With HSE06, we obtain for orthorhombic Mg5OSe4 (space group Immm, orthorhombic) a mean electron mass of 0.20 electron masses.

With TM, we obtain for L12 PtNi3 (space group Pm-3m) (-1% biaxial strain in the (111) plane) (remark: doubtful) a net moment of 0.64 μB per atom. Experimentally, unstrained PtNi3 (Cu3Au type (L1_2), ordered, Pm-3m) has a saturation moment per atom of 0.38 μB (annealed, ordered; extrapolated to 0 K).

Calculations on rhombohedral Mo2Ru5 (space group R-3m, rhombohedral) with PBEsol yield a density of states within about 0.2 eV of the Fermi level of 1.134 states/eV per atom, a shear modulus (Hill average) of 154.6 GPa, a Young's modulus (Hill average) of 398.6 GPa, an elastic constant C11 of 541.6 GPa, an elastic constant C12 of 214.9 GPa and an elastic constant C13 of 182.2 GPa.

With MN12-L, we obtain for tetragonal TiPt2Al5 (space group I4/mmm, tetragonal) (+1.2% uniaxial strain along [100]) a density of states within about 0.2 eV of the Fermi level of 0.278 states/eV per atom.

With r2SCAN, we obtain for hexagonal Cu3Sn (space group P63/mmc, hexagonal) (-2.4% biaxial strain in the (11-20) plane) a volume of 13.9 Å³ per atom. As measured, unstrained Cu3Sn (Cmcm) has a volume of 14.29 Å³/atom (293 K, diffraction).

With PET-OMat-S (machine-learned potential), we obtain for cubic AgAuSn (space group F-43m, cubic) a lowest optical phonon at the zone centre (negative if imaginary) of 93.02 cm⁻¹.

Calculations on monoclinic PdNb2S6 (space group C2/m, monoclinic) (at 0.5 GPa) with r²SCAN+rVV10 yield a density of states within about 0.2 eV of the Fermi level of 0.142 states/eV per atom.

With PBEsol, we obtain for cubic Hf2Zr6ON (space group Fm-3m, cubic) (+1% uniaxial strain along [110]) a calculated band gap of 0.00 eV.

With LDA, we obtain for monoclinic C7H8P4Te (space group P21, monoclinic) (remark: doubtful: it includes the strain energy of another functional's geometry) an energy of formation of 0.15 eV per atom.

With SG4, we obtain for hexagonal Y3RuSn3Ge2 (space group P-62m, hexagonal) (+1.5% uniaxial strain along [1-100], other dimensions held) a density of states within about 0.2 eV of the Fermi level of 0.554 states/eV per atom.

Calculations on trigonal BaCd2P2 (space group P-3m1, trigonal) with PBEsol yield a calculated smallest direct gap of 0.757 eV. As measured, it has a band gap of 1.46 eV (powder, photoluminescence).

Calculations on orthorhombic SrAg2SnS4 (space group I222, orthorhombic) (-1.6% uniaxial strain along [010]) with HSE06 yield a longest distance from Sr to its first shell of neighbours of 3.310 Å.

With r2SCAN, we obtain for PX-phase PbTiO3 (at 5 GPa) a change in volume of -6.523 %.

With r²SCAN+rVV10, we obtain for C8H5NiS5 (space group P21) (at 1.5 GPa) a largest spin moment on one atom of 0.452 μB.

Calculations on rhombohedral RbYIn2Cl6 (space group R3, rhombohedral) with PBEsol yield an energy of formation of -1.66 eV per atom.

Calculations on GeH2Br2 (space group C2/m) with r²SCAN+rVV10 yield a density of 3.283 g/cm³, a mean distance to the nearest neighbour of 1.984 Å, a lattice constant a of 6.898 Å, a lattice constant b of 3.985 Å, a β of the conventional cell of 104.9 ° and a mean distance from the Br site to its 4 nearest neighbours of 2.901 Å.